r²SCAN predicts that MnGaSe2I (P2/m, no. 10) has a formation energy of -0.52 eV/atom.
PET-OMat-S+D3(BJ) (machine-learned potential) predicts that InSb3Se2Te4 (Cm, no. 8) has a formation energy of -0.20 eV/atom.
GGA-PBEsol gives Sr2PbTiO6 (P4mm) a formation energy of -2.47 eV/atom.
GGA-PBE gives HfZr3O8 (C222) a formation energy of -3.43 eV/atom.
GGA-PBEsol gives ScTiN2 (P4mm, no. 99) a formation energy of -2.00 eV/atom.
GGA-PBE predicts that ordered SrZr0.5Hf0.5O3 (I4/m, no. 87) has a formation energy of -3.37 eV/atom.
LDA gives ZnIn2P2Br2 (R3m, no. 160) a formation energy of -0.30 eV/atom.
PBE+D3(BJ) predicts that gold dioxide (I41/amd, no. 141) (remark: doubtful) has a formation energy of 0.33 eV/atom.
GGA-PBEsol predicts that Mo6SbTe8 (R-3, no. 148) has a formation energy of -0.17 eV/atom.
optB88-vdW gives InAlAsBi (P3m1, no. 156) a formation energy of -0.14 eV/atom.
Measurements on TiAl (δ) find a formation enthalpy of -73.9 kJ/mol. AM05 gives B2 titanium monoaluminide (Pm-3m, no. 221) a formation energy of -0.28 eV/atom.
r²SCAN predicts that Ta3AlC (Pm-3m, no. 221) has a formation energy of -0.15 eV/atom.
r2SCAN+rVV10 predicts that Be3CuO4 (Amm2, no. 38) (remark: doubtful: it includes the strain energy of another functional's geometry) has a formation energy of -2.27 eV/atom.
Experimentally, La5Pb3 (P63/mcm) has a formation enthalpy of -575.7 kJ/mol (direct isoperibol calorimetry). GGA-PBE predicts that La5Pb3 (P63/mcm, no. 193) has a formation energy of -0.57 eV/atom.
r²SCAN gives ordered Sc0.25Ga0.25Al0.5N (Pm, no. 6) a formation energy of -1.38 eV/atom.
GGA-PBE predicts that VNiAu (Imm2) has a formation energy of -0.09 eV/atom.
PET-OMat-S (machine-learned potential) gives NbCr4C5 (R-3m, no. 166) a formation energy of 0.04 eV/atom.
Experiment gives VPt2 (Immm) a formation enthalpy of -111.6 kJ/mol, or -0.3856 eV/atom (direct synthesis calorimetry at 1473 K). LAK gives MoPt2-type VPt2 (Immm, no. 71) (remark: doubtful: it includes the strain energy of another functional's geometry) a formation energy of -0.58 eV/atom.
revTPSS gives AuBiSe2 (R-3m, no. 166) (remark: doubtful: it includes the strain energy of another functional's geometry) a formation energy of -0.09 eV/atom.
GGA-PBEsol gives ordered HgSe0.75Te0.25 (Cm, no. 8) a formation energy of -0.23 eV/atom.
rev-vdW-DF2 predicts that Sn5MgSe6 (P4mm, no. 99) has a formation energy of -0.42 eV/atom.
PET-OMAD-S (machine-learned potential) predicts that Sr4Cd4Pb3Te3 (Cm) has a formation energy of -0.60 eV/atom.
LDA gives ordered Ga0.5Al0.5As (P3m1, no. 156) a formation energy of -0.39 eV/atom.
r²SCAN predicts that Co5Ni2SiGe3 (P-6m2, no. 187) (remark: doubtful: it includes the strain energy of another functional's geometry) has a formation energy of -0.13 eV/atom.